First-principles data

* HgCd3SSe3 (Cm): DFT (LDA) (remark: doubtful: the gap is so narrow that the bands may be inverted) orientationally averaged effective hole mass (harmonic average) 0.072 mₑ
* CsSrInI6 (cesium strontium indium iodide) (P312, trigonal): DFT-PBEsol E_form -1.32 eV/atom
* BaSr3O4 (P63/mmc): DFT-r2SCAN average lattice thermal conductivity at room temperature 3.790 W/(m K), 300 K lattice thermal conductivity (LTC) transverse to the c axis 3.374 W/(m K), lattice thermal conductivity κ_L along c at room temperature 4.620 W/(m K), directionally averaged lattice thermal conductivity at room temperature without isotope scattering 3.797 W/(m K)
* Ti3WNi2 (P4/mmm): TM (remark: doubtful: it includes the strain energy of another functional's geometry) E_form -0.21 eV/atom
* Sr2GaSn intermetallic (Amm2, orthorhombic): DFT-PBEsol (remark: doubtful) resistivity ρ at 300 K 71.1 μΩ·cm
* Li2SrPbSb2 (lithium strontium lead antimonide) (P-3m1, trigonal): DFT-PBEsol (remark: doubtful) orientationally averaged electronic relative permittivity ε_r,∞ 25.57, orientationally averaged refractive index in the long-wavelength limit 5.057
* Ca2Pt3Au intermetallic (R-3m, rhombohedral): DFT-r2SCAN (remark: without LO-TO splitting) maximum zone-center phonon frequency (no LO-TO splitting) 215 cm⁻¹
* B1 indium nitride, (110) biaxial strain, ε = -0.8%: GFN1-xTB (tight binding) average volume per atom 14.2 Å³/atom [experiment: unstrained InN (P63mc): volume = 15.39 Å³/atom (diffraction)]
* Mg4RhPd2Au intermetallic (R-3m, rhombohedral): HISS+SOC average volume per atom 15.8 Å³/atom
* Ba2HFBr2 (P-4m2, tetragonal): PET-MAD-S 1.6+D3(BJ) (machine-learned potential) bulk modulus B_0 38 GPa
* LaNiCu2 intermetallic (R3m, rhombohedral): DFT-r2SCAN (remark: without LO-TO splitting) maximum zone-center phonon frequency (no LO-TO splitting) 243 cm⁻¹
* Sr2RuHgO6 (strontium ruthenium mercury oxide) (C2/m, monoclinic): BLYP+U density of states within about 0.2 eV of the Fermi energy 0.456 states/eV per atom, degree of spin polarisation around E_F 97.39 %, largest local magnetic moment (spin contribution) 1.264 μ_B
* Ti3ZnAlIn intermetallic (I4/mmm, tetragonal): SevenNet-l3i5 (machine-learned potential) average volume per atom 17.0 Å³/atom
* GdCuMnGe2 (I-4m2): DFT-r2SCAN average volume per atom 17.6 Å³/atom
* MgGeP2 (I-42d), +1.6% uniaxial strain along [001]: HISS computed minimum vertical band gap 2.501 eV [experiment: unstrained MgGeP2 (sphalerite, F-43m): band gap = 2.0 eV]
* Mo3S3Se2Te (P3m1, trigonal): rVV10 E_form -0.47 eV/atom